When InCo3BiS2 [R-3m] (-3% biaxial strain in the (0001) plane) is calculated with GGA-PBEsol, the net magnetic moment μ is 0.11 Bohr magnetons per atom.

When rutile VO2 [P42/mnm] (+1.2% biaxial strain in the (001) plane) is calculated with GGA-PBE, the net magnetic moment μ is 0.33 Bohr magnetons per atom.

We ran GGA-PBEsol on Fe6Ga2C [P4/mmm] (-3.6% biaxial strain in the (100) plane) and found that its net magnetic moment μ is 1.09 Bohr magnetons per atom.

When LiFeTaO4 [P4_122] is calculated with r²SCAN, the net magnetic moment μ is 0.00 Bohr magnetons per atom.

We ran HSE on BaMnSb2 [I4/mmm] (+1% biaxial strain in the (001) plane) and found that its net magnetic moment μ is 0.00 Bohr magnetons per atom.

When MnO2 [P4_2nm] is calculated with PBEsol+U, the net magnetic moment μ is 0.00 Bohr magnetons per atom.

Experimentally, BaFeO3 (Pm-3m) has a saturation moment per atom of 0.7 μB (cubic perovskite, powder, in a saturating field, magnetisation). When cubic BaFeO3 is calculated with GGA-PBEsol, the net magnetic moment μ is 0.70 Bohr magnetons per atom.

We ran GGA-PBE on FeNiO2 [P4/mmm] (-2.25% biaxial strain in the (001) plane) and found that its net magnetic moment μ is 1.50 Bohr magnetons per atom.